Calculations on PtS (P42/mmc) with GW (G0W0 from PBE) yield a theoretical band gap of 1.25 eV. In the lab, it shows an optical gap of 1.4 eV (at an unstated temperature, by diffuse reflectance). Calculations on zinc-blende ZnS (F-43m, No. 216) ((001) biaxial strain, ε_∥ = +2.4%, ε_⊥ = 0) with HSE06@PBE yield a theoretical band gap of 3.12 eV. As measured, unstrained ZnS (β, F-43m) has a band gap of 3.66 eV. Calculations on w-BN (P63mc) (+4.5% shear strain between [1-100] and [0001]) with HSE03 yield a theoretical band gap of 6.17 eV. Experimentally, unstrained BN (phase not stated) has a band gap of 6.4 eV (300 K, indirect). Calculations on TiTaC (R3m, No. 160) with DFT-PBEsol yield a theoretical band gap of 0.00 eV. With PBE+D3(BJ), we obtain for 2H-SnS2 (P-3m1) (+1% biaxial strain in the (0001) plane) a theoretical band gap of 1.11 eV. In the lab, unstrained SnS2 (P-3m1) shows a band gap of 2.17 eV. With DFT-HSE06, we obtain for PbFBr (P4/nmm) (on the lattice of BaFBr) a theoretical band gap of 3.36 eV. With DFT-PBEsol, we obtain for Al2S3 (Cc, No. 9) a theoretical band gap of 2.79 eV. When Al2S3 (α, P61) is measured, the band gap is 4.1 eV (300 K). With SCAN, we obtain for Pb3Sr5 (I4/mmm, No. 139) a theoretical band gap of 0.00 eV.